Simulation summary

CuMgS2 in P-4m2
functional: GGA-PBE
E_f: -0.7 eV/atom

trigonal AgAuI2 in P3m1
functional: GGA-PBEsol
average volume per atom: 33 Å³/atom

Hf2TiNbN4 in Cmmm
functional: SevenNet-0 (machine-learned potential)
E_f: -1.6 eV/atom

monoclinic InPtRuSb in Cm, -1.2% biaxial strain in the (001) plane
functional: SevenNet-l3i5 (machine-learned potential)
average volume per atom: 19 Å³/atom

InS in I4/mcm, +2.25% uniaxial strain along [110], other dimensions held
functional: r²SCAN
⟨d_NN⟩: 2.698 Å
shortest bond length from S to its first coordination sphere: 2.495 Å
distance from sulfur to the furthest atom in its first coordination sphere: 2.499 Å

trigonal AlB3N2P2 in P3m1, -2.4% biaxial strain in the (0001) plane
functional: PBE+D3(BJ)
remark: doubtful
E(ε) − E(0): 24.99 meV/atom

monoclinic Mo2NbW in Pm, +1% biaxial strain in the (001) plane
functional: GGA-PBEsol
DOS within ~0.2 eV of E_F: 0.437 states/eV per atom
E(ε) − E(0): 3.636 meV/atom
mean in-plane stress σ_∥ (positive = tensile): 4.007 GPa

CaGa2Si2 in P4mm
functional: GGA-PBEsol
E_f: -0.1 eV/atom

triclinic GeInO7ScSi in P1, -2.4% biaxial strain in the (001) plane
functional: GGA-PBE
calculated minimum vertical band gap: 3.464 eV

rhombohedral NiPd in R-3m
functional: r²SCAN
magnetic moment per atom: 0.6 μB per atom

orthorhombic C2MgP2Zn in Pmm2
functional: GGA-PBEsol
average volume per atom: 16 Å³/atom

orthorhombic Co2Ga10ScY in Pmmm
functional: optB88-vdW
E_f: -0.4 eV/atom

S2V, freestanding sheet, on the lattice of VSe2
functional: HSE
magnetic moment per atom: 0.3 μB per atom

wurtzite GeSi, -3% uniaxial strain along [11-20]
functional: Tersoff (force field)
average volume per atom: 21 Å³/atom

cubic FeGa4MnO8 in F-43m, -2.4% uniaxial strain along [110]
functional: PET-OMat-S (machine-learned potential)
remark: not the ground state
E(ε) − E(0): 3.382 meV/atom
longitudinal stress in uniaxial tension (+) or compression (−): -4.057 GPa

orthorhombic CuNa2O2 in Immm
functional: optB88-vdW
magnetic moment per atom: 0.2 μB per atom

orthorhombic HfNbO4 in Pmmn, +1.5% biaxial strain in the (001) plane, other dimensions held
functional: GGA-PBE
mean in-plane stress σ_∥ (positive = tensile): 8.201 GPa

monoclinic CdCu2HfO4 in C2/m
functional: GGA-PBE
calculated E_g: 1.2 eV

trigonal Ga3PSb2 in P3m1
functional: r2SCAN+D3(BJ)
average volume per atom: 25 Å³/atom

tetragonal PbSe2Sn3Te2 in I4/mmm, +1.5% biaxial strain in the (001) plane
functional: MACE-MPA-0 (machine-learned potential)
average volume per atom: 32 Å³/atom

hexagonal HfMo2N3 in P-6m2, +3% biaxial strain in the (10-10) plane
functional: GGA-PBEsol
calculated E_g: 0.0 eV

tetragonal Co5Fe2Ni in P4/mmm
functional: r²SCAN
magnetic moment per atom: 1.9 μB per atom

Pt2NiCu9 in P4/mmm
functional: PET-OMAD-S (machine-learned potential)
average volume per atom: 12 Å³/atom

trigonal C2NbSiTa2 in P-3m1
functional: GGA-PBE
DOS within ~0.2 eV of E_F: 0.503 states/eV per atom

monoclinic PtTe4V in C2/m, -2.25% uniaxial strain along [001], other dimensions held
functional: PBE+D3(BJ)
⟨d_NN⟩: 2.678 Å
shortest bond length from Te to its first coordination sphere: 2.667 Å
distance from tellurium to the furthest atom in its first coordination sphere: 2.702 Å

β-N4Si3, at 16 GPa
functional: GGA-PBEsol
unit-cell edge length a: 7.472 Å
c-axis length: 2.859 Å
D_calc: 3.370 g/cc
⟨d_NN⟩: 1.704 Å
shortest bond length from Si to its first coordination sphere: 1.701 Å
distance from silicon to the furthest atom in its first coordination sphere: 1.711 Å
lab value: N4Si3 (β (hP14), P63/m) at ambient pressure: a = 7.608, c = 2.911 Å; N4Si3 (β, P63/m) at ambient pressure: density = 3200 kg/m³, or 3.2 g/cm³

monoclinic Ge4SnTe5 in Cm
functional: TPSS
remark: doubtful
electron effective mass: 0.15 m₀

orthorhombic Co2Fe2Ni3Pd in Pmm2
functional: EAM (force field)
remark: without LO-TO splitting
ω_max(Γ): 291 cm⁻¹

c-Si
functional: GFN1-xTB (tight binding)
remark: without LO-TO splitting
ω_max(Γ): 440 cm⁻¹
lab value: highest zone-centre phonon = 520 cm⁻¹ (diamond cubic, single crystal, micro-Raman)

HfZrO4 in P21, +1.2% biaxial strain in the (010) plane
functional: GGA-PBEsol
unit-cell edge length a: 5.164 Å
unit-cell parameter b: 5.135 Å
c-axis length: 5.332 Å
D_calc: 7.949 g/cc
⟨d_NN⟩: 2.073 Å
shortest bond length from O to its first coordination sphere: 2.030 Å

tetragonal Ba2HfMnO6 in P4/mmm
functional: r²SCAN
largest atomic spin magnetic moment: 3.120 μ_B

cubic AlMn in Pm-3m
functional: r2SCAN+rVV10
magnetic moment per atom: 1.6 μB per atom